At the GGA-PBE level, SiC (P3m1, trigonal) shows a shear modulus (VRH average) of 186.1 GPa, an E_Hill of 432.3 GPa, a second-order elastic constant C11 of 491.3 GPa, a second-order elastic constant C12 of 98.35 GPa and a second-order elastic constant C13 of 50.57 GPa. In the lab, SiC (phase not stated) shows a shear modulus of 200 GPa (ceramic) and a Young's modulus of 410 GPa (ceramic, 293 K). According to GGA-PBEsol, ordered PbGe0.5Sn0.5 (P3m1, trigonal) has a formation energy of 0.2 eV atom⁻¹. At the GGA-PBE level, W2CoNi (Fm-3m, cubic) (at a pressure of 6 GPa) shows an electronic density of states near the Fermi level (within about 0.2 eV) of 1.580 states/eV per atom. At the GGA-PBEsol level, a 2D sheet of ordered SnS1.5Se0.5 shows a length of lattice vector a of 3.683 Å, a lattice parameter b of 6.369 Å, an average distance from each atom to its closest neighbor of 2.590 Å and a height difference Δz between the highest and lowest atoms of 3.092 Å. According to MACE-MPA-0 (machine-learned potential), Zn2HgSn (Cm, monoclinic) has a frequency of the lowest Γ-point optical mode (negative values denote imaginary frequencies) of 22.37 cm-1. According to PET-OMAD-S (machine-learned potential), zinc-blende AlN (+1.6% biaxial strain in (110), no Poisson relaxation) has an energy relative to the unstrained structure of 7.742 meV/atom and an average in-plane stress (σxx + σyy)/2 (tensile > 0) of 7.205 GPa. At the LAK level, MgNiFe4O8 (R3m, rhombohedral) ((0001)-plane biaxial strain: -1.6%) (remark: not the ground state) shows a total magnetic moment per atom of 1.6 μB per atom. As measured, MgNiFe4O8 (alloy, Fd-3m) has a saturation moment per atom of 0.2132 μB (nanostructure, 5 K, SQUID saturation magnetization). At the rev-vdW-DF2 level, Si2O3H2 (R-3, rhombohedral) shows an effective mass of electrons of 1.25 m_e. At the LDA level, tetragonal GeS2 (I-42d, tetragonal) shows a calculated min. direct gap of 2.402 eV. According to GGA-PBEsol, TiTaO4 (Cmmm, orthorhombic) ((100)-plane biaxial strain: +0.5%) has a mean atomic volume of 11 Å³ per atom. At the PW91 level, In4GaAlAs6 (P3m1, trigonal) shows a calculated bandgap energy of 0.0 eV. According to GGA-PBEsol, Na2Cd2CTe (Pmm2) has a mean atomic volume of 24 Å³ per atom. At the PET-MAD-S 1.6 (machine-learned potential) level, Na2V3S6Te (P-62m) shows a frequency of the lowest Γ-point optical mode (negative values denote imaginary frequencies) of 47.69 cm-1. At the MS2 level, cubic perovskite PbTiO3 (initial space group: Pm-3m) shows a formation energy of -2.3 eV atom⁻¹. In experiments on PbTiO3 (macedonite, P4mm), the formation enthalpy is -1198.7 kJ/mol, or -2.4847 eV/atom (298.15 K). At the GGA-PBE level, KNaO (F-43m, cubic) (at a pressure of 10 GPa) shows a mean atomic volume of 16 Å³ per atom. At the GGA-PBE level, a 2D sheet of GeSb2STe3 (in-plane uniaxial ε = -3%, ⊥ shortest lattice translation) (remark: doubtful: the k-points may have missed a band edge, or a crossing of bands) shows an orientationally averaged effective hole mass (harmonic average) of 0.233 m_e. At the PBE+D3 level, ordered Cd0.8Zn0.2Te (Imm2, orthorhombic) shows a calculated bandgap energy of 0.7 eV. Measurements on Cd0.8Zn0.2Te (alloy, F-43m) find an optical gap of 1.57 eV (300 K, transmission cut-on energy, optical transmission). According to vdW-DF-C09, Ag4PdCuSn2 (Pm, monoclinic) ((001)-plane biaxial strain: +1.5%) has an electronic density of states near the Fermi level (within about 0.2 eV) of 0.297 states/eV per atom. According to GGA-PBEsol, wurtzite LiF ((0001)-plane biaxial strain: -1%) has a calculated min. direct gap of 7.683 eV. In the lab, unstrained LiF (Fm-3m) shows a band gap of 13.6 eV (direct). At the GGA-PBE level, LuAlGa2O6 (Cm) (remark: doubtful) shows an orientationally averaged effective hole mass (harmonic average) of 0.908 m_e. At the PBE+U level, Li2MnPtO4 (P2/c) shows a formation energy of -1.8 eV atom⁻¹. At the HSE06@PBE level, a sheet of In3GaSe3S shows an electron affinity χ of 4.0 eV. At the SevenNet-l3i5 (machine-learned potential) level, PtNi3Ge2Si2 (P4mm, tetragonal) (-3% biaxial strain in (001), no Poisson relaxation) shows an energy relative to the unstrained structure of 21.56 meV/atom and an average in-plane stress (σxx + σyy)/2 (tensile > 0) of -9.162 GPa. At the HSE level, BaCdF4 (R-3m) shows a calculated min. direct gap of 6.504 eV.